First-principles data

Hg3Cd3S5Te in Cm, No. 8, neutral Te on the S site (site 3 of 3), 36-site supercell | PBE0 | calculated widest gap near the Fermi level 1.923 eV | calculated gap between filled and empty levels 1.923 eV
GaInSb2 in Pmn21, No. 31, Al at the In position (site 2 of 2), 1 of 8 replaced | r2SCAN50 | calculated widest gap near the Fermi level 2.884 eV | calculated gap between filled and empty levels 2.884 eV; vs experiment: undoped Ga0.5In0.5Sb (alloy, F-43m): band gap 0.43 eV
MgInBr3 in Pnma | HSE06 | calculated widest gap near the Fermi level 2.675 eV | calculated gap between filled and empty levels 2.675 eV
ZnCdMg2Se4 in P3m1, No. 156, neutral O in an interstitial position, 32-site supercell | r2SCAN | calculated widest gap near the Fermi level 1.897 eV | calculated gap between filled and empty levels 1.897 eV
Ga5In3As8 in Pm, No. 6 | HSE06 | calculated widest gap near the Fermi level 0.707 eV | calculated gap between filled and empty levels 0.707 eV
rock-salt SrO in Fm-3m, Si substituting for O, 1 in 16 | r2SCAN | calculated widest gap near the Fermi level 1.153 eV | calculated gap between filled and empty levels 0.000 eV; vs experiment: undoped SrO (Fm-3m): band gap 5.7 eV
tungsten tetrachloride in C2/m, No. 12, Te at the Cl position (site 1 of 3), 1 of 24 replaced | HSE06 (remark: doubtful) | calculated widest gap near the Fermi level 0.943 eV
K2GeCl6 in I4/m | LDA (remark: doubtful: the result may have an error that comes from the set-up or the analysis) | calculated widest gap near the Fermi level 2.276 eV
digallium pentatelluride in I4/m, No. 87, W at the Te position (4-fold site), 1 of 20 replaced | r2SCAN+rVV10 | calculated widest gap near the Fermi level 0.804 eV | calculated gap between filled and empty levels 0.804 eV; vs experiment: Ga2Te5 (I4/m): smallest direct gap 1.36 eV (film, optical absorption corrected for scattering)
monazite-type calcium selenate, N at the O position (site 4 of 4), 1 of 16 replaced | TPSSh | calculated widest gap near the Fermi level 2.366 eV | calculated gap between filled and empty levels 2.366 eV | net spin moment of the cell 1 μB | largest spin moment on one atom 0.577 μB
TiMnRhSn in F-43m, neutral Sn vacancy, 32-atom cell | CAM-B3LYP | calculated widest gap near the Fermi level 2.210 eV | calculated gap between filled and empty levels 2.210 eV | net spin moment of the cell 14 μB | largest spin moment on one atom 3.919 μB
Sc2Al3N5 in Imm2, neutral Al vacancy (site 1 of 2), 50-atom cell | HSE06 (remark: doubtful) | calculated widest gap near the Fermi level 1.331 eV